| Formula | Symmetry | Case | Method | Volume [Å^3/atom] | lab value |
|---|---|---|---|---|---|
| ordered Hf₀.₅Ti₀.₅Si | Pmc2₁, #26 | -1% biaxial strain in the (001) plane | PET-OMAD-S (machine-learned potential) | 15.5 | - |
| ZrGe3Si2N8 | C2 | -1.5% biaxial strain in the (001) plane | PET-OMAD-S (machine-learned potential) | 11.0 | - |
| ordered PtIn₁.₅Ga₀.₅ | P4̄m2, #115 | +2% uniaxial strain along [100] | MACE-MPA-0 (machine-learned potential) | 21.8 | - |
| Pt1 S2 Se2 W1 | P2/m, #10 | - | rVV10 | 21.3 | - |
| Cl1 Hg2 P1 | R3m, #160 | - | SevenNet-l3i5 (machine-learned potential) | 30.3 | - |
| Nb1 S4 W1 | P6̄m2, #187 | - | PBE+D3(BJ) | 18.0 | - |
| potassium iodide | Pm3̄m, #221 | - | LDA | 35.5 | KI (Fm-3m): volume = 43.78 Å³/atom (diffraction) |
| ordered ZnS₀.₇₅Te₀.₂₅ | Cm, #8 | at 4 GPa | Stillinger-Weber (force field) | 21.2 | - |